Simulation summary

At the HSEsol level, AuGa₂ [Fm-3m] shows a cell volume per atom of 18.4 Å³/atom. In experiments on AuGa2 (Fm-3m), the volume is 18.57 Å³/atom (diffraction).
According to r2SCAN0, CsYHgSe₃ [Cmcm] has an E_f of -1.56 eV per atom.